DFT results

- gallium nitride, (110) film, about 11 Å thick: MS2 conduction band minimum below the vacuum level 4.17 eV
- chalcopyrite lithium indium telluride: DFT (PBE) lattice parameter a 6.521 Å, lattice constant c 12.77 Å, calculated density 4.611 g/cm^3, average nearest-neighbor distance 2.792 Å, shortest interatomic distance 2.779 Å; vs measured: a = 6.418, c = 12.498 Å (chalcopyrite), density = 4.87 g/cm³ (tetragonal)
- CaZrSi2 (space group Amm2): MACE-MPA-0 (machine-learned potential) K0 81 GPa
- ruthenium(10-10) slab, 7.0 Å film: LDA (VWN) (remark: doubtful: it includes the strain energy of another functional's geometry) surface energy γ 3.54 J/m²
- NbMo5 (space group Cmmm): DFT (PBEsol) mean density of states in a window of roughly ±0.2 eV centred on EF 0.546 states/eV per atom
- CoSnCl6 (space group R3), sheet, 1 layer: DFT-LDA calculated band gap 0.00 eV
- Ba3Al2Si2 (space group Immm): DFT (PBEsol) mean density of states in a window of roughly ±0.4 eV centred on EF 0.532 states/eV per atom
- MoPI (space group P63mc): PBE+D3(BJ) ΔEf -0.14 eV/atom
- LiMg2Pt (space group Fm-3m), neutral V(Pt), 32-atom cell: DFT (PBE) mean density of states in a window of roughly ±0.4 eV centred on EF 0.356 states/eV per atom
- Na2TiMoO6 (space group R3): DFT (PBEsol) calculated density 4.220 g/cm^3, average nearest-neighbor distance 1.944 Å, lattice parameter a 5.394 Å, lattice constant c 13.39 Å, mean nearest-neighbour (NN) distance of sodium for a coordination number of 6 2.468 Å
- iron monoantimonide (space group P63/mmc): DFT (PBEsol) mean density of states in a window of roughly ±0.2 eV centred on EF 1.019 states/eV per atom, Fermi-surface average of vF 2.815 10⁵ m/s, spin polarization around the Fermi energy -46.74 %, largest local magnetic moment (spin contribution) 1.441 μ_B
- Ga2Al2SbAs3 (space group Fmm2): DFT (PBE) calculated density 4.462 g/cm^3, average nearest-neighbor distance 2.509 Å, lattice parameter a 8.287 Å, unit-cell parameter b 8.294 Å, lattice constant c 11.69 Å, mean nearest-neighbour (NN) distance of arsenic for a coordination number of 4 2.501 Å
- beta-cristobalite silica(110) slab (space group I-42d), 7.1 Å film: RPBE+D3 VBM depth below vacuum 7.74 eV; vs measured: SiO2 (amorphous): ionisation energy = 9.4 eV
- Li4AgCuBi2 (space group R3m), neutral Li(Ag), 32-atom cell, from the pure elements: DFT (PBE) E_form -0.68 eV
- TlAg (space group Pm-3m): PBE+D3(BJ) K0 53 GPa
- C (space group Fd-3m), (111) surface, 16.5 Å film, hydrogen-capped: DFT (PBE) conduction band minimum below the vacuum level 0.83 eV
- Li2AuAlAs2(11-20) slab (space group R3m), 8.5 Å film: MACE-MPA-0 (machine-learned potential) surface energy γ 0.27 J/m²
- boron nitride (space group P-6m2), neutral V(B) (site 2 of 2), 36-atom cell: rev-vdW-DF2 (remark: doubtful: the moment doesn't fit the electron count, so bands are partly filled on this k-mesh) total magnetic moment per cell 1.765 μ_B, largest local magnetic moment (spin contribution) 0.346 μ_B
- tetragonal zirconia(100) slab, 5.4 Å film: HSEsol VBM depth below vacuum 5.73 eV
- ordered LuTa0.5Nb0.5O4 (space group P2), neutral V(Lu) (site 2 of 2), 24-atom cell: HSE06@PBE calculated widest gap in the density of states around EF 3.280 eV, calculated highest occupied to lowest unoccupied eigenvalue gap 1.430 eV, total magnetic moment per cell 3 μ_B, largest local magnetic moment (spin contribution) 0.310 μ_B
- ordered Ga0.75Al0.25As (space group Cm), Ge(Al) (site 1 of 2), 1 in 4: DFT-LDA (remark: doubtful: it includes the strain energy of another functional's geometry) energy of substitution 1.64 eV
- V2ClF2Br3, sheet: HSE03 magnetic moment per atom 0.50 μ_B/atom
- In3PAs2 (space group Imm2), (100) surface, 8.5 Å film: HSE06 hybrid DFT calculated band gap 1.71 eV; vs measured: bulk In3PAs2 (alloy, F-43m): band gap = 0.7 eV (0 K, transmission edge and photoluminescence)
- SnCdSeTe(11-20) slab (space group R3m), 4.3 Å film: r2SCAN+SOC conduction band minimum below the vacuum level 3.32 eV